Computed values

| Formula | Space group | System | Method | Remark | Result | observed |
|---|---|---|---|---|---|---|
| orthorhombic titanium tungsten silicide (TiWSi) | Pnma | - | PET-OMat-S (machine-learned potential) | - | volume 15.3 Å^3/atom | - |
| GaB2N2P | I-4m2 | +2.4% biaxial strain in the (001) plane, other dimensions held | DFT-PBEsol | - | lowest optical phonon frequency at Γ (imaginary shown as negative) 210.5 1/cm | - |
| orthorhombic B4NP2As | Pmm2 | - | r2SCAN+rVV10+SOC | - | calculated electronic band gap 0.51 eV | - |
| Rb2LiBi | Cmcm | +2% biaxial strain in the (001) plane | DFT-HSE06 | - | calculated electronic band gap 0.73 eV | - |
| orthorhombic lithium thallium chloride (LiTlCl2) | Cmcm | +3% biaxial strain in the (010) plane | DFT-PBEsol | - | calculated smallest valence-to-conduction band gap at the same k-point 3.668 eV | - |
| orthorhombic gallium aluminum phosphide (GaAl2P3) | C222 | - | DFT-HSE06 | - | calculated smallest valence-to-conduction band gap at the same k-point 2.325 eV | - |
| tetragonal Ga2NP | P-4m2 | - | DFT-HSE06 | - | enthalpy of formation -0.32 eV/atom | - |
| orthorhombic Nb3TaAsP3 | Pmm2 | - | PET-OMat-S (machine-learned potential) | - | bulk modulus B 184 GPa | - |
| rhombohedral TlSrBaRbI6 | R3 | - | DFT-PBEsol | - | shear modulus (VRH average) 3.26 GPa; E_Hill 9.07 GPa; elastic stiffness coefficient c11 20.67 GPa; elastic stiffness coefficient c12 14.62 GPa; elastic stiffness coefficient c13 11.99 GPa; elastic stiffness coefficient c33 13.66 GPa | - |
| tetragonal TiSiC2 | P-4m2 | -1% uniaxial strain along [001] | DFT-r2SCAN | without LO-TO splitting | maximum zone-center phonon frequency (no LO-TO splitting) 824 1/cm | - |
| orthorhombic Cu2SbTe | Amm2 | - | DFT-HSE06 | - | volume 21.7 Å^3/atom | - |
| wurtzite beryllium sulfide | P6_3mc | -1% biaxial strain in the (0001) plane | DFT-r2SCAN | - | lattice strain perpendicular to the (0001) planes 0.326 % | - |
| tetragonal iron nickel zinc carbide (Fe2NiZnC) | P4/mmm | - | PET-OMat-S (machine-learned potential) | - | maximum phonon frequency at Γ (simulation cell) 756.5 1/cm; enthalpy of mixing ΔH_mix from the Pm-3m end members Fe3ZnC and Ni3ZnC 4.550 meV atom⁻¹ | - |
| Hf4AlC2Te | P-6m2 | - | DFT-r2SCAN | - | enthalpy of formation -0.84 eV/atom | - |
| tetragonal Cu2Zr2GeSiSb2 | P-4m2 | on the lattice of Zr2Cu2GeSiAs2 | DFT (LDA) | - | density of states within about 0.2 eV of the Fermi energy 0.222 states/eV per atom | - |
| tetragonal intermetallic NbW7 | P4/mmm | - | DFT-HSE06 | doubtful | density of states within about 0.2 eV of the Fermi energy 0.310 states/eV per atom | - |
| MgAu2SiTe4 | I-42m | - | OFR2 | - | enthalpy of formation -0.21 eV/atom | - |
| A15 tantalum | - | - | DFT-r2SCAN | - | electron-phonon coupling constant λ 0.393; electronic mean free path at room temperature 3.372 nm | Ta (Im-3m): electron–phonon coupling constant = 0.7 (tunnelling) |
| triclinic AlPOSe3 | P1 | - | OFR2 | - | calculated smallest valence-to-conduction band gap at the same k-point 2.150 eV | - |
| tetragonal calcium iron manganese germanide (CaFeMnGe2) | I-4m2 | - | DFT-PBEsol | - | density of states within about 0.2 eV of the Fermi energy 0.559 states/eV per atom; degree of spin polarisation around EF -31.69 %; maximum local spin moment 2.216 μB | - |
| tetragonal europium iron cobalt phosphide (EuFeCoP2) | I-4m2 | - | MACE-MPA-0 (machine-learned potential) | - | lowest optical phonon frequency at Γ (imaginary shown as negative) 125.0 1/cm | - |
| orthorhombic strontium palladium platinum germanide (Sr2PdPtGe6) | Amm2 | - | MACE-MPA-0 (machine-learned potential) | - | enthalpy of formation -0.59 eV/atom | - |
| rhombohedral Al4InPAs4 | R3m | - | DFT-PBEsol | - | effective mass of electrons 0.34 m0 | - |
| MgNb2O5 | Cmcm | - | DFT-r2SCAN | - | volume 14.1 Å^3/atom | - |
| tetragonal V2CO | I4_1/amd | on the lattice of Ti2CO | HISS | - | density of states within about 0.2 eV of the Fermi energy 0.381 states/eV per atom | - |
| orthorhombic ordered Sn0.5Ge2.5C | Cmm2 | - | DFT-r2SCAN | - | lowest optical phonon frequency at Γ (imaginary shown as negative) 87.76 1/cm | - |
| cubic ordered Al0.75In0.25N | P-43m | - | r2SCAN+D4 | - | maximum phonon frequency at Γ (simulation cell) 708.2 1/cm; enthalpy of mixing ΔH_mix from the F-43m end members AlN and InN 59.06 meV atom⁻¹ | - |
| SnTi2Se6 | R-3 | - | rVV10 | without LO-TO splitting | maximum zone-center phonon frequency (no LO-TO splitting) 262 1/cm | - |
| tetragonal ordered V3W0.5Mo0.5 | P4/mmm | - | PET-OMAD-S (machine-learned potential) | without LO-TO splitting | maximum zone-center phonon frequency (no LO-TO splitting) 297 1/cm | - |
| BaCaBi2O4I2 | Amm2 | +1% biaxial strain in the (001) plane | DFT-r2SCAN | - | εs 15.1 | - |
| hexagonal titanium nitride | P-62m | - | DFT-PBEsol | - | volume 10.3 Å^3/atom | TiN (Fm-3m): volume = 9.49 Å³/atom (diffraction) |
| Sr3SSe2 | P-3m1 | - | DFT-HSE06 | - | length of lattice vector a 4.377 Å; c 10.73 Å; density 4.224 g/cm³; average nearest-neighbor distance ⟨dNN⟩ 3.085 Å; shortest S nearest-neighbour distance 3.051 Å; largest S–ligand distance in the first coordination shell 3.051 Å | - |